Simulation summary

We ran DFT (PBE) on Ge5SiN8 (space group No. 166) and found that its volume per atom is 9.9 Å^3/atom. We ran optB88-vdW on MoReSe4 (space group No. 11) and found that its volume per atom is 21.8 Å^3/atom. We ran DFT (PBEsol) on Nb2W2CN3 (space group No. 65) and found that its volume per atom is 10.4 Å^3/atom. When TiO2(B) is calculated with CHGNet 0.3.0 (machine-learned potential), the volume per atom is 12.2 Å^3/atom. As measured, TiO2 (P42/mnm) has a volume of 10.41 Å³/atom (diffraction). When Sc3AlN4 (space group No. 12) is calculated with PET-OMat-S+D3(BJ) (machine-learned potential), the volume per atom is 10.6 Å^3/atom. We ran r2SCAN meta-GGA on Rb2CsScF6 (space group No. 87) ((110) biaxial strain, ε = +1.2%) and found that its volume per atom is 20.7 Å^3/atom. We ran rev-vdW-DF2 on HfPtSe4 (space group No. 10) and found that its volume per atom is 23.7 Å^3/atom. When Co2PtNi (space group No. 65) is calculated with DFT (PBEsol), the volume per atom is 11.8 Å^3/atom. We ran PET-OMAD-S (machine-learned potential) on AgGaS2 (space group No. 115) and found that its volume per atom is 20.9 Å^3/atom. Experiment gives AgGaS2 (I-42d) a volume of 21.15 Å³/atom (diffraction). When Pt2Pd3Ge2Si3 (space group No. 156) is calculated with DFT (PBEsol), the volume per atom is 16.6 Å^3/atom. When rhombohedral AgBiSe2 ((11-20) biaxial strain, ε = -2.4%) is calculated with DFT (PBE), the volume per atom is 24.7 Å^3/atom. Experimentally, unstrained AgBiSe2 (R-3m) has a volume of 24.77 Å³/atom (diffraction). We ran DFT (PBEsol) on YSc4InN6 (space group C2/m) (+0.8% biaxial strain in the (001) plane) and found that its volume per atom is 12.1 Å^3/atom.